Simulation summary

Crystal & Symmetry & System & experimental value & Functional & Remark & Result \\
\hline
1T-tantalum diselenide & - & +2% uniaxial strain along [1-100] & - & vdW-DF3-opt2 & - & N(E) within ~0.2 eV of EF 0.537 states/eV per atom; average Fermi velocity 5.116 10⁵ m/s; strain energy per atom 3.268 meV atom⁻¹; σ (uniaxial, tension positive) 2.449 GPa \\
HfZrAu2 & P4mm, No. 99 & - & - & optB88-vdW & - & E_f -0.59 eV per atom \\
SnInBiSe & P3m1, No. 156 & - & - & r2SCAN+rVV10 & - & theoretical minimum direct energy gap 0.254 eV \\
tetragonal SrCuO2 & - & - & - & r2SCAN+rVV10 & - & N(E) within ~0.2 eV of EF 0.173 states/eV per atom; average Fermi velocity 6.951 10⁵ m/s \\
AlGa3P2Sb2 & C2 & -3% biaxial strain in the (100) plane & - & GGA-PBEsol & - & lowest optical phonon frequency at Γ (imaginary shown as negative) 64.43 cm-1 \\
Fr4ZnAs2 & R-3m & - & - & HSE & - & E_f -0.43 eV per atom \\
CdSn2Se2Te & P3m1 & - & - & PET-OMAD-S (machine-learned potential) & without LO-TO splitting & highest Γ-point phonon frequency 141 cm-1 \\
SrAg6F8 & R-3, No. 148 & - & - & DFT-LDA & doubtful: it includes the strain energy of another functional's geometry & E_f -1.54 eV per atom \\
BeCd3Se2Te2 & Cmm2, No. 35 & - & - & TASK & - & average electron effective mass 0.18 m₀ \\
Hf2Ti2GeSi & P4mm, No. 99 & - & - & PBEsol+DMFT & - & maximum dynamically screened moment of a d shell in the paramagnetic state 0.277 Bohr magnetons; largest instantaneous d-shell moment m_inst 1.654 Bohr magnetons; quasiparticle mass renormalisation 1.222 \\
zirconium ditelluride & R-3m, No. 166 & - & - & DFT-LDA & - & lowest optical phonon frequency at Γ (imaginary shown as negative) 100.1 cm-1 \\
Zr2NiGa3 & R-3m, No. 166 & - & - & r²SCAN & - & N(E) within ~0.4 eV of EF 0.741 states/eV per atom; highest zone-center phonon frequency of the computed cell 289.4 cm-1 \\
AlB2P3 & P3m1, No. 156 & at 4 GPa & - & DFT-LDA & - & theoretical bandgap energy 0.00 eV \\
Mo6IrPt & P4/mmm, No. 123 & - & - & PET-MAD-S 1.6 (machine-learned potential) & - & GH 65.70 GPa; Hill-averaged Young's modulus 181.1 GPa; stiffness matrix element C11 279.9 GPa; stiffness matrix element C12 227.7 GPa; stiffness matrix element C13 232.1 GPa; stiffness matrix element C33 285.2 GPa \\
Sr4In6O12Te & I-43m, No. 217 & - & - & LC-ωPBE & - & theoretical minimum direct energy gap 7.248 eV; GH 13.56 GPa; Hill-averaged Young's modulus 38.14 GPa; stiffness matrix element C11 78.29 GPa; stiffness matrix element C12 62.37 GPa; stiffness matrix element C44 19.38 GPa \\
AgIn2Ga & Cm, No. 8 & on the lattice of AgIn2Sn & - & GGA-PBEsol & - & mean nearest-neighbour (NN) spacing 2.937 angstrom; average of the 12 shortest interatomic distances from the Ga site 3.130 angstrom \\
La2CuO2 & I4/mmm, No. 139 & on the lattice of La2ZnO2 & - & mBEEF & - & N(E) within ~0.2 eV of EF 0.358 states/eV per atom \\
ScCo2In & Fm-3m, No. 225 & - & - & SevenNet-l3i5 (machine-learned potential) & - & lowest optical phonon frequency at Γ (imaginary shown as negative) 105.4 cm-1 \\
ZnSc4As4S & R3m, No. 160 & - & - & GGA-PBEsol & without LO-TO splitting & highest Γ-point phonon frequency 373 cm-1 \\
Na3InI3Cl3 & P1, No. 1 & - & - & r2SCAN+D3(BJ)-ATM & - & theoretical bandgap energy 2.19 eV \\
Ti6N & P-31m & - & - & HSE & - & stiffness matrix element C33 316.8 GPa; stiffness matrix element C44 85.79 GPa; VRH Poisson's ratio 0.244; longitudinal wave velocity of the polycrystalline aggregate 7.687 km s⁻¹; polycrystalline transverse sound velocity 4.475 km s⁻¹; θD from the mean sound velocity 597.0 K \\
CdHgZn3S5 & Imm2 & - & - & Stillinger-Weber (force field) & - & lowest optical phonon frequency at Γ (imaginary shown as negative) 43.53 cm-1 \\
PbS2 & I4/mcm & on the lattice of PbSe2 & - & MACE-MPA-0 (machine-learned potential) & - & lowest optical phonon frequency at Γ (imaginary shown as negative) -57.33 cm-1 \\
LaAuZn2Ga & I4mm, No. 107 & - & - & MACE-MPA-0 (machine-learned potential) & without LO-TO splitting & highest Γ-point phonon frequency 172 cm-1 \\
Ga2BAlN3Sb & Pm, No. 6 & - & - & HSE & - & N(E) within ~0.2 eV of EF 0.042 states/eV per atom \\
Ga7P2As3Sb2 & R3m, No. 160 & - & - & PET-MAD-S 1.6 (machine-learned potential) & - & stiffness matrix element C44 35.73 GPa; VRH Poisson's ratio 0.239; hardness (Vickers, empirical estimate) 5.917 GPa; longitudinal wave velocity of the polycrystalline aggregate 4.736 km s⁻¹; polycrystalline transverse sound velocity 2.774 km s⁻¹; θD from the mean sound velocity 318.7 K \\
Mg6TlGaN & F-43m & - & - & r²SCAN & - & mean atomic volume 18.4 Å^3/atom \\
ScBrI2 & Cm & - & - & r2SCAN+D3(BJ) & without LO-TO splitting & highest Γ-point phonon frequency 338 cm-1 \\
indium(III) nitride & F-43m, No. 216 & at 7.5 GPa & InN (P63mc) at ambient pressure: volume = 15.39 Å³/atom (diffraction) & r²SCAN & - & mean atomic volume 14.9 Å^3/atom \\
c-boron phosphide & - & -2% uniaxial strain along [110] & BP (F-43m): smallest direct gap = 4.25 eV (film, photo- and electroreflectance) & GGA-PBEsol & - & theoretical minimum direct energy gap 3.050 eV \\
SrPdAuSi2 & I-4m2, No. 119 & +1.2% uniaxial strain along [110] & - & HSE & - & N(E) within ~0.2 eV of EF 0.338 states/eV per atom \\
CH2N4 & P1 & - & - & DFT-LDA & - & lowest optical phonon frequency at Γ (imaginary shown as negative) 146.4 cm-1 \\